TiSiO4 (space group Pnc2) by PBE → E_f -2.77 eV per atom
BeO (space group P42/mnm) by RPBE → conduction-band effective mass 0.59 m0
La5Bi3 (space group P63/mcm) by r2SCAN → cell volume per atom 34.5 Å^3/atom
TiO2 (space group P42/nmc) by r2SCAN → cell volume per atom 9.8 Å^3/atom; vs lab value: TiO2 (P42/mnm): volume 10.38 Å³/atom (diffraction)